{"compound": "lautite (CuAsS)", "space_group": "Pnma", "method": "PBE", "density of electronic states g(E) within roughly 0.4 eV on either side of the Fermi level [states/eV per atom]": 0.106}
{"compound": "tetragonal Ir1 O4 Ru1", "space_group": "No. 113", "system": "neutral Ru on the Ir site (Ru(Ir)), periodic cell with 24 atoms", "method": "r²SCAN", "density of electronic states g(E) within roughly 0.4 eV on either side of the Fermi level [states/eV per atom]": 0.474}
{"compound": "triclinic Mo1 Re1 S2 Se2", "space_group": "No. 1", "method": "r2SCAN+rVV10", "density of electronic states g(E) within roughly 0.4 eV on either side of the Fermi level [states/eV per atom]": 0.387}
{"compound": "corundum-type Ti₂O₃", "method": "LDA", "density of electronic states g(E) within roughly 0.4 eV on either side of the Fermi level [states/eV per atom]": 0.499}
{"compound": "hexagonal C1 Re2", "space_group": "No. 194", "system": "Ag on the Re site (Ag(Re)), x_Ag = 25%", "method": "r²SCAN", "density of electronic states g(E) within roughly 0.4 eV on either side of the Fermi level [states/eV per atom]": 0.505}
{"compound": "rhombohedral Ca1 N2 Ru1", "space_group": "No. 160", "system": "neutral vacant Ca site (Va(Ca)), periodic cell with 28 atoms", "method": "PBE", "density of electronic states g(E) within roughly 0.4 eV on either side of the Fermi level [states/eV per atom]": 0.570}
{"compound": "TaMnB4", "space_group": "R3m", "system": "neutral B vacancy (site 2 of 4), under +1% of biaxial strain in the (0001) plane, 24-atom cell", "method": "PBEsol", "density of electronic states g(E) within roughly 0.4 eV on either side of the Fermi level [states/eV per atom]": 0.448, "spin polarization P close to the Fermi level [%]": 17.47, "M_tot per cell [μB]": 4.475, "maximum spin magnetic moment on a single atom [μB]": 1.359}
{"compound": "rhombohedral Cd1 Li4 Mg3", "space_group": "No. 166", "system": "Au on the Mg site (Au(Mg)) (14-fold site), x_Au = 8.33%", "method": "LDA", "density of electronic states g(E) within roughly 0.4 eV on either side of the Fermi level [states/eV per atom]": 0.358}
{"compound": "L12 FeNi₃", "space_group": "No. 221", "experiment": "ordered moment 2.75 μB (for Fe, neutron diffraction)", "method": "PBEsol", "density of electronic states g(E) within roughly 0.4 eV on either side of the Fermi level [states/eV per atom]": 0.814, "spin polarization P close to the Fermi level [%]": -58.78, "maximum spin magnetic moment on a single atom [μB]": 2.866}
{"compound": "AlB2-type TiB₂", "space_group": "No. 191", "system": "neutral H interstitial defect (Hᵢ), periodic cell with 24 atoms", "method": "PBE", "density of electronic states g(E) within roughly 0.4 eV on either side of the Fermi level [states/eV per atom]": 0.169}
{"compound": "monoclinic La3 Sn4", "space_group": "No. 11", "system": "Ge on the Sn site (Ge(Sn)) (next to 7 La and 2 Sn), 1/16 substitution", "method": "PBE", "density of electronic states g(E) within roughly 0.4 eV on either side of the Fermi level [states/eV per atom]": 0.521}
{"compound": "Si4Ge3Sn", "space_group": "P3m1", "system": "neutral Si vacancy (next to 4 Si), 32-atom cell", "method": "vdW-DF-cx", "density of electronic states g(E) within roughly 0.4 eV on either side of the Fermi level [states/eV per atom]": 0.150}